Benchmark for Nd3Co13B2 (P6/mmm)

Lattice constant c
- calculated, GGA-PBE: 10.74 Å
- lab: 10.784 Å (X-ray diffraction)
- lab: 10.877 Å (295 K)

Volume
- calculated, r2SCAN meta-GGA: 13.27 Å³/atom
- calculated, GGA-PBE: 13.28 Å³/atom
- lab: 13.35 Å³/atom (diffraction)

Lattice constant a
- calculated, GGA-PBE: 5.069 Å
- lab: 5.072 Å (X-ray diffraction)